Crystal; Space group; Case; observed; Method; Remark; ρ_ph(300 K) in the ab plane [micro-ohm cm]; Phonon-induced electrical resistivity in the c direction at 300 K [micro-ohm cm]; Electron-phonon coupling strength λ; Electron mean free path at 300 K [nm]
D022 titanium trialuminide; -; -; TiAl3 (I4/mmm): resistivity = 20 μΩ cm (film, approximate value); DFT (r2SCAN); -; 9.266; 10.11; 0.169; 16.00
fluorite-type nickel disilicide; -; -0.75% axial strain in the [001] direction; unstrained NiSi2 (Fm-3m): resistivity = 50 μΩ cm (295 K); DFT (r2SCAN); -; 11.44; 11.88; 0.269; 14.17
AgRu3; I4/mmm; -; -; DFT (r2SCAN); -; 23.43; 70.22; 1.038; 2.322
Ag (metallic silver); Fm-3m; (001) plane strained biaxially by +1.5%; "unstrained Ag (Fm-3m): resistivity = 1.63 μΩ cm (bulk), electron–phonon coupling constant = 0.1 (point-contact (transport-like) lambda, free-electron model, point-contact spectroscopy); unstrained Ag (cubic, Fm-3m): resistivity = 1.59 μΩ cm (293 K)"; DFT (PBEsol); doubtful: the k-mesh, or the interpolation on it, may be too coarse; 1.668; 1.668; 0.124; 51.85
BaAl4; I4/mmm; -; -; DFT (PBEsol); doubtful: the k-mesh, or the interpolation on it, may be too coarse; 18.73; 51.69; 0.307; 11.26
LuAuGe; P6_3mc; (0001) plane strained biaxially by +4.5%; unstrained LuAuGe (P63mc): resistivity = 90 μΩ cm (polycrystal, 300 K); DFT (PBEsol); doubtful; 43.52; 103.1; 0.164; 13.06
ε-tantalum(III) nitride; P-62m; -; resistivity = 128 μΩ cm (ε); DFT (r2SCAN); -; 11.14; 11.57; 0.115; 33.63
PtCu; P-6m2; -; -; DFT (r2SCAN); -; 3.543; 7.524; 0.190; 19.96
Hf2Ge; I4/mcm; (001) plane strained biaxially by +1.5%, remaining dimensions unchanged; unstrained Hf2Ge (I4/mcm): resistivity = 40 μΩ cm (polycrystal, 293 K, four-probe); DFT (PBEsol); -; 41.10; 15.44; 0.309; 8.402
γ-TiAl; P4/mmm; at 8 GPa; TiAl (phase not stated) at ambient pressure: resistivity = 48.5 μΩ cm (fused sample); DFT (r2SCAN); -; 12.84; 23.11; 0.379; 6.678
AlB2-type zirconium boride; P6/mmm; -; resistivity = 9.2 μΩ cm (hexagonal); DFT (PBEsol); -; 4.495; 5.646; 0.115; 50.82
D022 tantalum trialuminide; -; P = 3 GPa; TaAl3 (I4/mmm) at ambient pressure: resistivity = 141.9 μΩ cm; DFT (r2SCAN); doubtful; 20.66; 21.94; 0.100; 37.23
Al (aluminium); Fm-3m; (111) plane strained biaxially by +1.6%, remaining dimensions unchanged; "unstrained Al (Fm-3m): resistivity = 2.65 μΩ cm (polycrystal, 293 K, handbook value), electron–phonon coupling constant = 0.42 (inversion of superconducting tunnelling spectra); unstrained Al (fcc, Fm-3m): resistivity = 2.67 μΩ cm (293 K)"; DFT (PBEsol); -; 2.588; 2.689; 0.456; 20.32
δ′-niobium(III) nitride; P6_3/mmc; (0001) plane strained biaxially by +1%; "unstrained NbN (phase not stated): resistivity = 58 μΩ cm, electron–phonon coupling constant = 0.95 (femtosecond pump-probe reflectivity); unstrained NbN (δ, cubic, B1 (rock-salt), Fm-3m): resistivity = 60 μΩ cm"; DFT (r2SCAN); -; 20.02; 15.91; 0.197; 14.37
YIr2Si2; I4/mmm; -; -; DFT (PBEsol); -; 24.99; 11.12; 0.318; 10.28
AgAl4; I4/mmm; using the CuAl4 cell parameters; -; DFT (PBEsol); -; 3.705; 6.872; 0.329; 18.32